First-principles data

Crystal	Space group	System	measured	Theory	Remark	Maximum local spin moment [Bohr magnetons]
HgVF4	I41md	-	-	PBE+U	-	1.940
double perovskite MoNiSr$_2$O$_6$	I4/m	ε = +3% along [100], all other strain components zero	unstrained MoNiSr2O6 (I4/m): ordered moment = 1.88 μB (for Ni, 20 K, neutron powder diffraction)	r2SCAN+rVV10	-	1.680
K2NiF4-type CoK$_2$F$_4$	-	-	-	DFT-PBEsol	-	2.560
CaFe2B2O6	I4/mcm	-	-	DFT-r2SCAN	-	3.650
Cr$_2$Rb$_3$F$_9$	P6$_3$/mmc	-	-	DFT-r2SCAN	-	2.840
MnSb$_2$FeO$_6$	C2/c	-	-	DFT-r2SCAN	-	4.070
VHfO$_4$	P$\bar{4}$m2	-	-	DFT-PBEsol	-	0.849
Pt$_2$PdMnO$_6$	Cmmm	-	-	PBE+U	-	4.620
EuNi2As2	I4/mmm	-	-	DFT-PBE	-	6.474
Ga$_2$Fe$_{12}$Mn$_3$Ba$_2$	R$\bar{3}$m	-	-	DFT-PBE	-	2.150
K3CrV2O8	P-3m1	-	-	PBE+U	-	2.870
Mn$_3$CoSrO$_8$	R$\bar{3}$m	-	-	DFT-r2SCAN	-	2.950
SnBi$_2$NiO$_6$	Cm	-	-	DFT-PBE	not the ground state; doubtful	1.528
Mn$_2$HfSr$_3$O$_9$	P4mm	-0.75% equibiaxial strain in (001)	-	DFT-HSE06	-	2.934
Sn$_2$CoEu$_2$O$_7$	P$\bar{4}$2$_1$m	-	-	PBE+U	-	6.720
AlCoAg$_2$	P3m1	-	-	DFT-PBEsol	doubtful	1.128